Calculations on Mo₃NbSe₂Te₆ (space group Imm2, orthorhombic) with rVV10 yield a crystallographic density Dx of 7.038 g/cc, an average nearest-neighbor distance ⟨dNN⟩ of 2.713 Å, a lattice parameter along the a axis of 3.572 Å, a b of 27.98 Å, a c-axis lattice parameter of 6.159 Å and a mean bond length between the Nb site and its 6 nearest neighbours of 2.811 Å.
Calculations on MoTaHfC₃ (space group P3̄m1, trigonal) (-2.25% uniaxial strain along [11-20]) with r2SCAN yield an average strain perpendicular to the loading direction of 0.536 %.
Calculations on Al₅NAs₄ (space group R3m, rhombohedral) with revTPSS (remark: doubtful: it includes the strain energy of another functional's geometry) yield a formation energy of -0.39 eV per atom.
When TaTe2 (C2/m) is measured, a = 14.76, b = 3.63, c = 9.32 Å (X-ray diffraction at room temperature, on the paper's own axes). When unstrained TaTe2 (C2/m) is measured, the density is 9.4 g/cm³. Calculations on monoclinic TaTe₂ (space group C2/m, monoclinic) (+0.8% biaxial strain in the (001) plane) with PBE+D3(BJ) yield a lattice parameter along the a axis of 14.61 Å, a b of 3.634 Å, a c-axis lattice parameter of 9.241 Å, a crystallographic density Dx of 9.450 g/cc, an average nearest-neighbor distance ⟨dNN⟩ of 2.743 Å and a shortest bond length from Te to its first coordination sphere of 2.672 Å.